Simulation summary

According to DFT (PBEsol), O substituting for C (next to 4 Nb and 2 Ta) in TaNbC (space group P2/m) (1 in 8) has a unit cell dimension a of 4.908 Å, a b lattice parameter of 3.104 Å, a lattice parameter c of 5.383 Å, a doped-site bond distance d_avg, averaged over the 6 nearest neighbours of 2.206 Å and a relative change in volume per atom of -0.348 %.
According to DFT (PBEsol), the (100) surface of TiVO4 (space group Cmmm) (9.7 Å film) has a mean nearest-neighbour distance of 1.852 Å, a film thickness (nucleus to nucleus) of 8.900 Å and a shortest nearest-neighbor distance of 1.766 Å.
According to MS2, a neutral indium antisite on the gallium site in CuPt-type In0.5Ga0.5As (28-atom cell, μi = μi(pure element)) (remark: doubtful: it includes the strain energy of another functional's geometry) has a formation energy E_f of 0.10 eV.
At the DFT (PBEsol) level, monoclinic Sr2HfRuO6 (space group C2/m) shows an electronic density of states near the Fermi level (within about 0.4 eV) of 0.298 states/eV per atom, a degree of spin polarisation around EF of -66.49 % and a maximum site-projected spin moment of 1.381 μ_B.
At the r2SCAN meta-GGA level, a neutral titanium vacancy defect (site 1 of 2) in orthorhombic Ti3VO8 (space group Cmmm) (24-atom supercell) shows a total spin magnetic moment of the cell of 1.901 μ_B and a maximum site-projected spin moment of 0.320 μ_B.
At the HSE06@PBE level, GeSiO4 (space group C2221) shows a calculated bandgap of 6.12 eV.
According to vdW-DF-cx, CdI2-type TiTe2 has a calculated bandgap of 0.00 eV. When TiTe2 (P-3m1) is measured, the band gap is 0 eV (metallic, no gap).
At the r2SCAN meta-GGA level, lautite (CuAsS) (space group Pnma) (remark: doubtful: it includes the strain energy of another functional's geometry) shows a formation enthalpy of -0.25 eV/atom. In experiments on it, the formation enthalpy is -64.3 kJ/mol (at 298 K, by electromotive force measurements).
At the HSE06@PBE level, a two-dimensional crystal of trigonal InGaSSe (space group P3m1) (number of layers: 3) shows a calculated Eg (direct) of 1.672 eV.
At the r2SCAN meta-GGA level, the (100) facet of tetragonal LaNi2Si2 (space group I4/mmm) (t_film = 4.1 Å) (remark: doubtful) shows an electronic density of states near the Fermi level (within about 0.2 eV) of 0.774 states/eV per atom.
According to RPBE, a neutral germanium vacancy defect in orthorhombic Ge2SnSiO8 (space group Immm) (36-atom supercell) (remark: doubtful: the moment doesn't fit the electron count, so bands are partly filled on this k-mesh) has a calculated largest eigenvalue gap in the neighborhood of the Fermi level of 2.315 eV and a calculated energy gap between occupied and unoccupied states of 0.000 eV.
According to r2SCAN meta-GGA, a neutral selenium vacancy defect in tetragonal Cd2ZnSSe2 (space group I-4m2) (30-atom cell, μi = μi(pure element)) has a formation energy E_f of 2.95 eV.